Simulation summary

formula  space group  case  functional  remark  result  lab value
Li₃TaNb₂Co₃Al₃  Cc  -  HISS  doubtful: it includes the strain energy of another functional's geometry  energy relative to the Imm2 ordering with 100% unlike pairs 167.0 meV per atom  -
In₂Ga₂NSb₃  R3̄m  -  hybrid DFT (HSE06)  doubtful  mean density of states in a window of roughly ±0.2 eV centred on EF 0.397 states/eV per atom  -
AuAlSe₂  R3̄m  -  hybrid DFT (HSE06)  doubtful  conduction-band effective mass 0.31 m_0  -
Nb5Cr2  R-3m  -  PET-OMat-S (machine-learned potential)  -  incompressibility 182 GPa  -
In₄Bi₃PS₄  Cm  -  PET-OMAD-S (machine-learned potential)  -  G_VRH 14.62 GPa; Hill Young's modulus EH 37.28 GPa; Voigt-Reuss-Hill Poisson ratio ν_VRH 0.275; polycrystalline longitudinal sound velocity 2.711 km/s; polycrystalline transverse sound velocity 1.510 km/s; Debye temperature from elastic wave velocities 167.1 K  -
CoPt₃  Cmmm  -  DFT (LDA)  -  net magnetic moment μ 0.68 Bohr magnetons per atom  Co0.25Pt0.75 (Pm-3m): saturation moment per atom = 0.7 μB
Mn₃CoPtNi  P4mm  -  SevenNet-l3i5 (machine-learned potential)  -  minimum optical phonon frequency ω_min at the Γ point (imaginary modes negative) 94.35 cm^-1  -
Sn3HfS3Se5  P3m1  -1% biaxial strain in the (0001) plane  hybrid DFT (HSE06)  -  calculated min. direct gap 1.637 eV; median energy of optical excitations 5.378 eV  -